Computed values

Calculations on wurtzite CdTe (P63mc) with PBE yield a volume of 36.3 Å^3/atom. As measured, CdTe (F-43m) has a volume of 34.01 Å³/atom (diffraction).
Calculations on ordered Al0.5Ga0.5As (P3m1) with GW (G0W0@LDA) yield a calculated electronic band gap of 1.26 eV.
With MS2, we obtain for AuSn2 intermetallic (Fm-3m) a calculated electronic band gap of 0.00 eV. In the lab, AuSn2 (Pbca) shows a band gap of 0 eV (a metal, no gap).
With PBE+D3(BJ), we obtain for Sn4Se5S3 (Cm) (+4.5% uniaxial strain along [001]) (remark: without LO-TO splitting) a highest-frequency Γ mode without LO–TO splitting of 299 cm-1.
With PBE, we obtain for Nb3MoRu5Co3 intermetallic (Pmm2) (uniaxial [001] strain of -1%) a volume of 14.1 Å^3/atom.
Calculations on a sheet of ZnSnI4 with PBE yield a formation enthalpy of -0.62 eV atom⁻¹.
With revPBE, we obtain for InVCSn (P3m1) an average DOS within approximately ±0.2 eV of the Fermi level of 0.767 states/eV per atom, an average band velocity magnitude at EF of 2.959 10⁵ m/s, a spin polarization near EF of 23.30 % and a largest on-site spin moment of 1.193 μ_B.
Calculations on TiSn2S3Se3 (P3m1) with MACE-MPA-0+D3(BJ) (machine-learned potential) yield a bulk modulus B0 of 33 GPa.
Calculations on Cs2SnPbCl6 (P4/mmm) (+2% biaxial strain in the (001) plane, other dimensions held) with HSE06 yield a calculated electronic band gap of 1.89 eV.
With PBEsol, we obtain for CaLi2SiO4 (P3121) (uniaxial [0001] strain of +2.4%) a calculated electronic band gap of 4.74 eV.
With PBEsol, we obtain for tin silicide (SnSi2) (Imm2) a calculated minimum vertical band gap of 0.576 eV.
With MACE-MPA-0 (machine-learned potential), we obtain for RbPdIn intermetallic (F-43m) (P = 1.5 GPa) a volume of 29.7 Å^3/atom.
Calculations on CuPt-ordered GaAs0.5Sb0.5 (R3m) (uniaxial [0001] strain of -1.5%) with PBEsol (remark: doubtful) yield an average DOS within approximately ±0.2 eV of the Fermi level of 0.025 states/eV per atom.
Calculations on tetragonal PbTiO3 (P4mm) (+3.6% biaxial strain in the (100) plane) with HSE06 yield a calculated electronic band gap of 2.98 eV.
With revPBE, we obtain for ordered Ge0.25Si0.75 (P3m1) (P = 1 GPa) an effective mass of electrons of 0.29 mₑ.
With PBE, we obtain for ordered In0.4Al0.6P (R3m) a volume of 22.9 Å^3/atom.
With r²SCAN, we obtain for an ultrathin sheet of ordered W0.5Mo0.5Te2 an electron affinity χ of 3.80 eV.
Calculations on La2GeSiO7 (Cm) with PBEsol yield a volume of 15.1 Å^3/atom.
Calculations on cadmium manganese oxide (CdMn2O3) (C2/m) (FM spin arrangement) with rSCAN (remark: doubtful: it includes the strain energy of another functional's geometry) yield a formation enthalpy of -1.67 eV atom⁻¹.
With PET-OMat-S (machine-learned potential), we obtain for CoAgCu (P3m1) (+1.5% shear strain between [11-20] and [0001]) an elastic strain energy of 0.356 meV/atom and a τ_shear of 0.551 GPa.
With PBE, we obtain for ordered In0.5Ga1.5O3 (Cm) (uniaxial [001] strain of +2.4%) a calculated minimum vertical band gap of 1.648 eV. Experiment gives In0.5Ga1.5O3 (alloy, monoclinic beta-Ga2O3 type (dominant), C2/m) a band gap of 4.55 eV (film).
Calculations on ordered Sc0.4In0.2Al0.4N (I4/mmm) (uniaxial [001] strain of -1%) with r²SCAN yield an effective mass of electrons of 0.34 mₑ.
With PBE, we obtain for cubic SnK2Br6 (under biaxial strain of -0.5% in the (110) plane) an elastic strain energy of 0.107 meV/atom and a mean in-plane stress (negative in compression) of -0.097 GPa.
Calculations on Ga3NPAs (P3m1) with r²SCAN yield a volume of 18.2 Å^3/atom.